Lu2CCl2 (R-3m): theory against experiment

Lattice constant a. Calculations give 3.604 Å with HSE06+D3 and 3.579 Å with r²SCAN+D3(BJ). Experiment gives 3.602 Å (3R).

Lattice constant c. Calculations give 27.63 Å with HSE06+D3 and 27.12 Å with r²SCAN+D3(BJ). In the lab it is 27.16 Å (3-layer polytype, X-ray diffraction).